Calculated properties

cubic perovskite LaCuO3 (at p = 16 GPa) was studied in PBEsol, where its N(E) within ~0.2 eV of EF equals 0.208 states/eV per atom.
tetragonal lanthanum bismuthide [#123] (at p = 4.5 GPa) was studied in r2SCAN, where its N(E) within ~0.2 eV of EF equals 0.379 states/eV per atom.
tetragonal Sc3Au2In [#123] was studied in rev-vdW-DF2, where its N(E) within ~0.2 eV of EF equals 0.792 states/eV per atom.
Within optPBE-vdW, bct indium is found to have a N(E) within ~0.2 eV of EF of 0.474 states/eV per atom and a mean carrier speed at the Fermi energy of 13.67 10⁵ m/s.
rhombohedral Ta2Cr3Ru [#166] was studied in HSE06, where its N(E) within ~0.2 eV of EF equals 0.717 states/eV per atom.
Ni3In2Te2 [C2/m] (+1.5% biaxial strain in the (100) plane) was studied in LDA, where its N(E) within ~0.2 eV of EF equals 0.518 states/eV per atom.
Within HSE06, rhombohedral Mn3Pt2Fe3 [#166] (at p = 1.5 GPa) (remark: not the ground state; doubtful: the run may have ended in a false, metastable or unconverged electronic or spin state) is found to have a N(E) within ~0.2 eV of EF of 0.211 states/eV per atom, a spin polarization near the Fermi level of 28.78 % and a largest on-site spin moment of 3.911 μB.
trigonal RbCuScF6 [#149] was studied in MS-B86bl (remark: doubtful: the average over energy may be far from the value at the Fermi level itself, and can even change the other way), where its N(E) within ~0.2 eV of EF equals 0.619 states/eV per atom.
tetragonal ordered InAu2Sb0.5As0.5 [#139] was studied in SCAN+rVV10 (remark: doubtful), where its N(E) within ~0.2 eV of EF equals 0.411 states/eV per atom.
rhombohedral tin ditelluride [#166] was studied in TPSS, where its N(E) within ~0.2 eV of EF equals 0.483 states/eV per atom.
Within r2SCAN+SOC, tetragonal TiCoNi2 [#123] is found to have a N(E) within ~0.2 eV of EF of 0.462 states/eV per atom, a largest on-site spin moment of 0.882 μB and a largest orbital moment magnitude on any atom of 0.033 μB.
orthorhombic Rh3NiAl6 [#38] was studied in r2SCAN+rVV10, where its N(E) within ~0.2 eV of EF equals 0.434 states/eV per atom.
Within MGGAC, cubic MnCo [#221] is found to have a N(E) within ~0.2 eV of EF of 0.750 states/eV per atom, a mean carrier speed at the Fermi energy of 3.758 10⁵ m/s, a spin polarization near the Fermi level of 79.07 % and a largest on-site spin moment of 3.127 μB.
Within PBEsol, tetragonal HfCo2P2 [#139] is found to have a N(E) within ~0.2 eV of EF of 0.490 states/eV per atom, a spin polarization near the Fermi level of -9.10 %, a largest on-site spin moment of 0.454 μB, a MCA energy (positive for easy-axis anisotropy) of 0.030 meV atom⁻¹, a uniaxial magnetocrystalline anisotropy constant Ku (positive for easy axis) of 0.397 MJ/m³ and a μ_orb of the most magnetic element of 0.021 μB.
trigonal TiMoS2Se2 [#156] (-1.5% strain applied along the [11-20] axis) was studied in r2SCAN+D3(BJ), where its N(E) within ~0.2 eV of EF equals 0.225 states/eV per atom, its ΔE vs. the undeformed cell equals 2.081 meV atom⁻¹ and its σ_uniaxial (tensile > 0) equals -2.369 GPa.
tetragonal TiRu2Ni [#123] was studied in PBEsol, where its N(E) within ~0.2 eV of EF equals 0.970 states/eV per atom and its mean carrier speed at the Fermi energy equals 3.971 10⁵ m/s.
Within BLYP, Heusler MnCo2Ge (biaxially strained by -1.6% in the (001) plane) is found to have a N(E) within ~0.2 eV of EF of 0.355 states/eV per atom, a mean carrier speed at the Fermi energy of 4.821 10⁵ m/s, a spin polarization near the Fermi level of 82.80 %, a largest on-site spin moment of 3.021 μB, a ΔE vs. the undeformed cell of 3.720 meV atom⁻¹ and a mean in-plane stress (negative in compression) of -3.150 GPa. As measured, unstrained MnCo2Ge (Fm-3m) has an ordered moment of 3.25 μB (for Mn, XMCD).
Within vdW-DF2, orthorhombic W4Pd [#69] is found to have a N(E) within ~0.2 eV of EF of 0.592 states/eV per atom.
Within r2SCAN, GaBiO [R-3m] (on the lattice of FeBiO) is found to have a N(E) within ~0.2 eV of EF of 0.297 states/eV per atom.
UOs2 [Fd-3m] was studied in PBEsol+SOC (remark: doubtful), where its N(E) within ~0.2 eV of EF equals 2.058 states/eV per atom, its largest on-site spin moment equals 0.088 μB and its largest orbital moment magnitude on any atom equals 0.073 μB.
B2 CoGa (at p = 5 GPa) was studied in vdW-DF3-opt2, where its N(E) within ~0.2 eV of EF equals 0.697 states/eV per atom and its mean carrier speed at the Fermi energy equals 2.656 10⁵ m/s.
Within rev-vdW-DF2, orthorhombic Cd2SnCuS4 [#44] is found to have a N(E) within ~0.2 eV of EF of 0.329 states/eV per atom.
rhombohedral polonium [#166] was studied in vdW-DF2 (remark: doubtful), where its N(E) within ~0.2 eV of EF equals 0.707 states/eV per atom and its mean carrier speed at the Fermi energy equals 13.51 10⁵ m/s.
Within HSE06, orthorhombic Ta4Mo3Ir [#47] is found to have a N(E) within ~0.2 eV of EF of 0.431 states/eV per atom, an arithmetic mean of the Voigt and Reuss shear moduli of 106.7 GPa, an E_Hill of 281.8 GPa, a Poisson's ratio (Voigt–Reuss–Hill average) of 0.320, a polycrystalline longitudinal elastic wave velocity vl of 5.143 km s⁻¹ and an aggregate shear-wave velocity VS of 2.645 km s⁻¹.